Computed values

Compound; Space group; System; Method; Result; expt.
Nb3MoRu5Co3; Pmm2; -; DFT-LDA; density of states within about 0.4 eV of the Fermi level 1.032 states/eV per atom; -
t-tellurium; -; (0001)-plane biaxial strain: +1%; r2SCAN meta-GGA; volume 36.5 Å³/atom; unstrained Te (P3121): volume 33.94 Å³/atom (diffraction)
Gd2Pt2Ge; Fdd2; -; PBE+U; formation energy -1.02 eV/atom; -
MnNi2Sb; P63/mmc; -; DFT (PBEsol); "density 8.682 g/cm³; mean distance to the nearest neighbour 2.488 Å; lattice constant a 4.131 Å; lattice constant c 7.611 Å; mean distance from the Mn site to its 14 nearest neighbours 2.825 Å"; -